Computed values

According to GGA-PBEsol, Y,Gd-codoped polar orthorhombic (Pca2_1) ZrO₂ with Y on 6.25% and Gd on 6.25% of the cation sites and compensating vacancies on 3.12% of the O sites (no applied stress, one SQS realization with cell contents Zr₂₈Y₂Gd₂O₆₂) (remark: not checked against measurements; a more distorted form of the stress-free polar phase is lower) has an a of 5.273 Å, a cell length b of 5.094 Å and a c-axis lattice constant of 5.146 Å.
According to r²SCAN+rVV10, polar orthorhombic (Pca21) Hf0.5Zr0.5O2 with S on 3.12% of the anion sites (no applied stress, one SQS realization with cell contents Hf₁₆Zr₁₆O₆₂S₂) (remark: not checked against measurements) has an a of 5.280 Å, a cell length b of 5.077 Å and a c-axis lattice constant of 5.075 Å.
According to DFT-LDA, Ti-site-substituted BaTiO₃ in the perovskite structure (7 Hf per 8 f.u.) (single SQS cell, stress σ = 0, SG P4/m, pseudocubic setting with a ≤ b ≤ c) (remark: not checked against measurements; its symmetry isn't settled) has a lattice constant a of 4.102 Å, a unit-cell dimension b of 4.102 Å, a c lattice parameter of 4.109 Å, a V_cell/Z of 69.13 Å3 and a mean metal–anion–metal bridging angle between octahedra of 176.4 °.
According to r²SCAN+rVV10, polar orthorhombic (Pca21) ZrO2 with Ce on 12.5% of the cation sites, with the dopants filling adjacent cation planes in turn, normal to the polar phase's b axis (stress-free, Zr28Ce4O64 cell) has an a of 5.302 Å, a cell length b of 5.115 Å and a c-axis lattice constant of 5.142 Å.
According to GGA-PBEsol, SrHfO₃ perovskite (1 Y replacing Hf, 1 H interstitial, 8-f.u. cell) (lowest-energy configuration found, zero stress, space group P1, pseudocubic axes with a ≤ b ≤ c) (remark: not checked against measurements) has a lattice constant a of 4.068 Å, a unit-cell dimension b of 4.092 Å, a c lattice parameter of 4.131 Å, a V_cell/Z of 68.77 Å3, a mean metal–anion–metal bridging angle between octahedra of 154.4 ° and a maximum absolute deviation of the lattice angles α, β, γ from 90° of 0.5 °.
According to HSE, vacancy-compensated Sc-doped Pca2₁ Hf₀.₂₅Zr₀.₇₅O₂, Sc on 6.25% of cation sites and vacancies on 1.56% of O sites (no applied stress, one SQS realization with cell contents Zr₂₃Hf₇Sc₂O₆₃) (remark: not checked against measurements) has an a of 5.253 Å, a cell length b of 5.052 Å and a c-axis lattice constant of 5.087 Å.
According to GGA-PBEsol, AlB2-type ScB2 (P6/mmm) has a lattice constant a of 3.1253 Å and a c lattice constant of 3.4863 Å. In experiments on it, a = 3.15, c = 3.52 Å (diffraction).
According to GGA-PBEsol, zinc blende GaN with Er on 25% of the cation sites (stress-free, one quasi-random Ga36Er12N48 cell) (remark: not checked against measurements) has an a of 4.666 Å.